| compound | space group | system | experimental value | functional | volume per atom [Å³/atom] |
|---|---|---|---|---|---|
| Nb3W2Si3 | P63/mcm | - | - | PBEsol | 15 |
| PtNi3Ge2Si2 | Pm | -3% uniaxial strain along [001] | - | PBE | 14 |
| SbIn | C2/m | - | SbIn (F-43m): volume = 34.12 Å³/atom (diffraction) | PBEsol | 26 |
| MnTiO₄ | Cmmm | (100) plane strained biaxially by +2.4% | - | CHGNet 0.3.0 (machine-learned potential) | 11 |
| AgBiO3 | R-3 | - | volume = 14.81 Å³/atom (diffraction) | r2SCAN | 15 |
| NbWTi₂O₈ | P2/m | - | - | PET-OMAD-S (machine-learned potential) | 11 |
| HfZrMoN₃ | P3m1 | - | - | r2SCAN | 11 |
| rutile GeO2 | P42/mnm | at 15 GPa | GeO2 (P42/mnm) at ambient pressure: volume = 9.23 Å³/atom (diffraction) | r2SCAN+D3(BJ)-ATM | 9 |
| MgMnSeTe | Pmm2 | - | - | r2SCAN | 29 |
| Sr2LaTaO6 | Pmm2 | - | - | SevenNet-l3i5 (machine-learned potential) | 18 |
| Pb₂RuSnO₆ | I4/m | - | - | MACE-MPA-0 (machine-learned potential) | 13 |
| MgMnCo₂Ag₂ | P2₁/m | - | - | PBEsol | 14 |
| TiTaNb4N6 | P3m1 | - | - | MACE-MPA-0 (machine-learned potential) | 11 |
| CaBe₂As₂ | P3̄m1 | uniaxially strained by +1% along [0001] | - | PBEsol | 17 |
| NiCo2Si6 | P-3m1 | - | - | PBEsol | 13 |
| Ag5CuSn2 | Pm | +0.8% biaxial strain in the (001) plane | - | PBEsol | 18 |
| ordered WGe₀.₂₅Si₁.₇₅ | Amm2 | at 4 gigapascals | - | r2SCAN | 13 |
| WO₂F₂ (tungsten difluoride dioxide) | Pmc2₁ | - | - | LDA | 18 |
| RbTlO2 | R-3m | - | - | PET-MAD-S 1.6 (machine-learned potential) | 17 |
| ZrTiGe2O8 | Immm | - | - | PBE | 11 |
| Sn₅Ge₆Si₃ | R3m | (0001) plane strained biaxially by -1.5% | - | PET-OMat-S+D3(BJ) (machine-learned potential) | 26 |
| InGa₂As₃ | I4̄m2 | (001) plane strained biaxially by +0.8% | - | GFN1-xTB (tight binding) | 25 |
| CdHgZn₃Te₅ | Cm | uniaxially strained by +3% along [001] | - | PBEsol | 31 |
| ordered MgSe₀.₅Te₀.₅ | R3m | - | - | LDA | 29 |
| cubic perovskite barium titanium oxide | - | (110) plane strained biaxially by -3% | unstrained BaTiO3 (Pm-3m): volume = 12.86 Å³/atom (diffraction) | PBE | 12 |
| ordered In₀.₂₅Ga₀.₇₅S | P3m1 | - | - | PET-OMAD-S+D3(BJ) (machine-learned potential) | 21 |
| cubic aluminium phosphide | - | - | - | PET-MAD-S 1.6 (machine-learned potential) | 21 |
| AuIn₃ | I4/mmm | - | - | SevenNet-l3i5 (machine-learned potential) | 24 |
| Ti₄WN₅ | Immm | - | - | PBEsol | 9 |
| In₄AuSb₅ | Cm | - | - | PET-OMat-S (machine-learned potential) | 35 |
| NiCu2Al2 | R3m | - | - | SevenNet-l3i5 (machine-learned potential) | 13 |
| ordered Sn₀.₂₅Si₀.₇₅ | R3m | (0001) plane strained biaxially by +3% | - | PBEsol | 24 |